{"compound": "hexagonal ThNi2H6 (thorium nickel hydride)", "space_group": "P6/mmm", "method": "DFT (r2SCAN)", "calculated band gap [eV]": 0.00}
{"compound": "HT-clinoenstatite MgSiO3", "measured": "MgSiO3 (enstatite, Pbca): band gap = 8.8 eV (300 K, normal-incidence specular reflectance)", "method": "DFT (r2SCAN)", "calculated band gap [eV]": 5.49}
{"compound": "orthorhombic Rb2AgNbSe4 (rubidium silver niobium selenide)", "space_group": "Fddd", "method": "GW (G0W0 from HSE06)", "calculated band gap [eV]": 3.32}
{"compound": "tetragonal ordered Ba0.2Sr0.8TiO3", "space_group": "P4/mmm", "measured": "Ba0.2Sr0.8TiO3 (alloy, Pm-3m): smallest direct gap = 3.63 eV (film, optical transmission)", "method": "hybrid DFT (HSE06)", "calculated band gap [eV]": 3.29}
{"compound": "anorpiment (As2S3)", "space_group": "P-1", "measured": "As2S3 (amorphous): optical gap = 2.5 eV (absorption energy)", "method": "G0W0 with spin-orbit coupling", "calculated band gap [eV]": 2.98}
{"compound": "orthorhombic BiInO4 (bismuth indium oxide)", "space_group": "Cmmm", "method": "hybrid DFT (HSE06)", "calculated band gap [eV]": 0.73}
{"compound": "rhombohedral Bi6NpO12 (bismuth neptunium oxide)", "space_group": "R-3", "method": "hybrid DFT (HSE06)", "calculated band gap [eV]": 3.40}
{"compound": "monoclinic Na2MnTiS4 (sodium manganese titanium sulfide)", "space_group": "P2/m", "method": "hybrid DFT (HSE06)", "calculated band gap [eV]": 0.00}
{"compound": "kröhnkite-type Na2Cd(SO4)2·2H2O", "method": "hybrid DFT (HSE06)", "calculated band gap [eV]": 6.25}
{"compound": "tetragonal MnLi2SiS4", "space_group": "I-4", "method": "hybrid DFT (HSE06)", "calculated band gap [eV]": 3.90}
{"compound": "rhombohedral SrNiH6 (strontium nickel hydride)", "space_group": "R-3m", "method": "DFT (r2SCAN)", "calculated band gap [eV]": 2.30}
{"compound": "tetragonal LiBiF4 (lithium bismuth fluoride)", "space_group": "I41/a", "method": "hybrid DFT (HSE06)", "calculated band gap [eV]": 6.27}
{"compound": "cubic ordered InAs0.875P0.125", "space_group": "F-43m", "method": "hybrid DFT (HSE06)", "calculated band gap [eV]": 0.46}
{"compound": "monoclinic GaCuSeS", "space_group": "Cc", "measured": "GaCuSeS (I-42d): optical gap = 1.92 eV (temperature not clearly stated, probably 77 K, absorption)", "method": "hybrid DFT (HSE06)", "calculated band gap [eV]": 1.74}
{"compound": "orthorhombic Li2MnH4 (lithium manganese hydride)", "space_group": "Cmmm", "method": "hybrid DFT (HSE06)", "calculated band gap [eV]": 1.92}
{"compound": "hexagonal VRu3 intermetallic", "space_group": "P63/mmc", "method": "DFT (r2SCAN)", "calculated band gap [eV]": 0.00}
{"compound": "Al5Sb3Te3", "space_group": "Pmm2", "method": "hybrid DFT (HSE06)", "calculated band gap [eV]": 1.50}
{"compound": "monoclinic Rb2Mo3O10 (rubidium molybdenum oxide)", "space_group": "C2/c", "method": "DFT (r2SCAN)", "calculated band gap [eV]": 3.80}
{"compound": "K2B12H12", "space_group": "Fm-3", "method": "hybrid DFT (HSE06)", "calculated band gap [eV]": 6.82}
{"compound": "hexagonal InAlO3 (indium aluminum oxide)", "space_group": "P63/mmc", "method": "hybrid DFT (HSE06)", "calculated band gap [eV]": 4.06}
{"compound": "orthorhombic BaY2ZnO5 (barium yttrium zinc oxide)", "space_group": "Pnma", "method": "DFT (r2SCAN)", "calculated band gap [eV]": 3.67}
{"compound": "2H-MoSe2", "space_group": "P63/mmc", "measured": "band gap = 1.1 eV (n-type)", "method": "hybrid DFT (HSE06)", "calculated band gap [eV]": 1.39}
{"compound": "Ti2GeC MAX phase", "measured": "band gap = 0 eV (a metal, no gap)", "method": "DFT (r2SCAN)", "calculated band gap [eV]": 0.00}
{"compound": "monoclinic Li2B2Se5", "space_group": "C2/c", "method": "GW (G0W0 from HSE06)", "calculated band gap [eV]": 3.12}
{"compound": "monoclinic Ag3BiTe4 (silver bismuth telluride)", "space_group": "C2/m", "method": "hybrid DFT (HSE06)", "calculated band gap [eV]": 0.00}
{"compound": "monoclinic ordered GeSe0.5S0.5", "space_group": "P21/m", "measured": "GeSe0.5S0.5 (alloy, Pnma): band gap = 1.28 eV (optical absorption)", "method": "G0W0 with spin-orbit coupling", "calculated band gap [eV]": 1.71}
{"compound": "tetragonal La2Pd2O5 (lanthanum palladium oxide)", "space_group": "P42/m", "method": "hybrid DFT (HSE06)", "calculated band gap [eV]": 2.88}
{"compound": "hexagonal Tb3Pt2Cd3 intermetallic", "space_group": "P-62m", "method": "DFT (r2SCAN)", "remark": "4f levels left out", "calculated band gap [eV]": 0.00}
{"compound": "orthorhombic Ba2IrO5 (barium iridium oxide)", "space_group": "Pnma", "method": "hybrid DFT (HSE06)", "calculated band gap [eV]": 1.99}
{"compound": "Tl2SnS3", "space_group": "Cmcm", "measured": "Tl2SnS3 (C2/m): band gap = 1.44 eV (indirect)", "method": "hybrid DFT (HSE06)", "calculated band gap [eV]": 1.56}
{"compound": "monoclinic AlTa3O9 (aluminum tantalum oxide)", "space_group": "C2/c", "method": "hybrid DFT (HSE06)", "calculated band gap [eV]": 5.00}
{"compound": "orthorhombic CaB2C6", "space_group": "Fmm2", "method": "hybrid DFT (HSE06)", "calculated band gap [eV]": 1.02}